{"formula": "barium hexafluorotitanate (BaTiF6)", "sg": "R-3m", "case": "ε = +2.4% along [11-20], all other strain components zero", "xc": "DFT-HSE06", "theoretical energy band gap [eV]": 6.7}
{"formula": "CuHfMoZr", "sg": "F-43m", "xc": "DFT-r2SCAN", "formation enthalpy [eV atom⁻¹]": -0.1}
{"formula": "Cu2GeSnY2", "sg": "P3m1", "xc": "DFT (LDA)", "electronic density of states near the Fermi level (within about 0.2 eV) [states/eV per atom]": 0.166}
{"formula": "Nb2Rh3Ta", "sg": "P4/mmm", "xc": "DFT-PBEsol", "remark": "without LO-TO splitting", "ω_max(Γ) [cm⁻¹]": 220}
{"formula": "MgPd6Sr", "sg": "P4/mmm", "xc": "DFT-PBEsol", "electronic density of states near the Fermi level (within about 0.2 eV) [states/eV per atom]": 0.930, "Hill shear modulus [GPa]": 35.07, "isotropic Young's modulus in the Voigt–Reuss–Hill (VRH) scheme [GPa]": 95.93, "elastic constant C11 [GPa]": 146.2, "elastic constant C12 [GPa]": 105.1, "elastic constant C13 [GPa]": 110.2}
{"formula": "Ag4ScTi3", "sg": "I4mm", "xc": "rev-vdW-DF2", "remark": "doubtful: it includes the strain energy of another functional's geometry", "formation enthalpy [eV atom⁻¹]": -0.1}
{"formula": "MgCdZn2S4", "sg": "P3m1", "xc": "DFT-PBEsol", "volume [A^3/atom]": 21}
{"formula": "S3Se7SnW4", "sg": "P3m1", "xc": "rVV10", "volume [A^3/atom]": 22}
{"formula": "MgSiO3", "sg": "R3c", "case": "at 3 GPa", "expt.": "MgSiO3 (Pbca) at ambient pressure: volume = 10.41 Å³/atom (diffraction)", "xc": "PET-OMat-S (machine-learned potential)", "volume [A^3/atom]": 9}
{"formula": "S4Se2Ti2Zr", "sg": "P3m1", "xc": "vdW-DF-cx", "electronic density of states near the Fermi level (within about 0.2 eV) [states/eV per atom]": 0.209}
{"formula": "CsCl-type HfRh", "xc": "DFT-PBEsol", "electronic density of states near the Fermi level (within about 0.2 eV) [states/eV per atom]": 0.893, "average v_F [10⁵ m/s]": 5.663}
{"formula": "Co2CrS4", "sg": "P-42m", "xc": "vdW-DF-cx", "theoretical energy band gap [eV]": 0.0}
{"formula": "BiHf2NaO6", "sg": "Imm2", "case": "-2% uniaxial deformation along [001]", "xc": "DFT-HSE06", "unit-cell parameter a [Å]": 5.808, "b [Å]": 7.990, "lattice parameter c [Å]": 5.646, "volumetric mass density [g/cc]": 8.682, "average nearest-neighbor distance [Å]": 2.114, "shortest bond length from Bi to its first coordination sphere [Å]": 2.308}
{"formula": "AgGaTe2", "sg": "I-42d", "expt.": "formation enthalpy = -119.6 kJ/mol (298 K, EMF)", "xc": "DFT-r2SCAN", "formation enthalpy [eV atom⁻¹]": -0.3}
{"formula": "stannite CZGSe", "sg": "I-42m", "expt.": "volume = 21.73 Å³/atom (diffraction)", "xc": "CHGNet 0.3.0+D3(BJ) (machine-learned potential)", "volume [A^3/atom]": 21}
{"formula": "BeIn2SnAs2P2", "sg": "C2", "xc": "PET-OMat-S (machine-learned potential)", "volume [A^3/atom]": 25}
{"formula": "BrGaH", "sg": "C2/m", "xc": "DFT-HSE06", "remark": "doubtful: it includes the strain energy of another functional's geometry", "formation enthalpy [eV atom⁻¹]": -0.4}
{"formula": "BaMg7O8", "sg": "P-6m2", "xc": "DFT-r2SCAN", "volumetric mass density [g/cc]": 4.074, "average nearest-neighbor distance [Å]": 2.141, "unit-cell parameter a [Å]": 6.155, "lattice parameter c [Å]": 5.409, "average nearest-neighbor distance around Ba (CN = 6) [Å]": 2.416, "average nearest-neighbor distance around Mg (CN = 6) [Å]": 2.210}
{"formula": "Al3GaIn2N6", "sg": "P31m", "xc": "DFT-PBEsol", "volume [A^3/atom]": 12}
{"formula": "AsGe2LaPt", "sg": "I4mm", "xc": "DFT-r2SCAN", "volume [A^3/atom]": 21}
{"formula": "HfS2Se4Zr2", "sg": "P3m1", "xc": "DFT (LDA)", "remark": "doubtful: it includes the strain energy of another functional's geometry", "formation enthalpy [eV atom⁻¹]": -1.4}
{"formula": "AlAs2Ga5N4", "sg": "P3m1", "xc": "DFT-r2SCAN", "lowest ω_opt(Γ) (< 0 if imaginary) [cm⁻¹]": 43.60}
{"formula": "half-Heusler BiCoZr", "case": "+2% uniaxial deformation along [110]", "xc": "PET-MAD-S 1.6 (machine-learned potential)", "E_strain [meV/atom]": 3.543, "σ_uniaxial (tensile > 0) [GPa]": 2.849}
{"formula": "Li3Zn", "sg": "I4/mmm", "xc": "DFT-PBEsol", "electronic density of states near the Fermi level (within about 0.2 eV) [states/eV per atom]": 0.391, "average v_F [10⁵ m/s]": 8.294, "ħω_p (directional average) [eV]": 6.836, "intraband plasma frequency ω_p (E ∥ ab) [eV]": 6.865, "ħω_p,c [eV]": 6.778, "direction-averaged resistivity scaling figure of merit (ρ_0λ) [10⁻¹⁶ Ω m²]": 9.176}